How well do first-principles methods describe C2H14N2O16P4Sc2 (P2/c)?

Volume
- measured: 9.23 Å³/atom (173 K, diffraction)
- calculated, r²SCAN+rVV10: 9.13 Å³/atom